First-principles data

[WC] AgZn (R-3m): density of states within about 0.2 eV of the Fermi energy = 0.282 states/eV per atom
[SevenNet-0 (machine-learned potential)] Sn2BiTaO6 (I4/m): lowest ω_opt(Γ) (< 0 if imaginary) = -222.4 cm-1
[SCAN] PdNiSi2 (Pmn2_1), +0.5% biaxial strain parallel to (100): density of states within about 0.2 eV of the Fermi energy = 0.257 states/eV per atom
[GGA-PBE] hcp Ni, AFM, alternating (11-20) planes: ρ = 8.971 g/cc, mean nearest-neighbor separation = 2.476 angstrom; vs lab value: Ni (α): density = 8.9 g/cm³ (293 K)
[AM05] LiFeI4, free-standing 2D crystal: largest on-site spin moment = 3.515 μB
[B3LYP] zincblende CdS (F-43m), uniaxial strain ∥ [001]: -1.5%: calculated smallest direct gap = 2.341 eV; vs lab value: unstrained CdS (sphalerite, F-43m): band gap = 2.4 eV
[Stillinger-Weber (force field)] HgS (P63mc), at 12 GPa: V/N = 21.8 Å³ per atom; vs lab value: HgS (F-43m) at ambient pressure: volume = 25.05 Å³/atom (diffraction)
[GGA-PBEsol] monoclinic HfO2 (P21/c), -0.5% biaxial strain in the (100) plane: electron effective mass m* = 1.32 m_e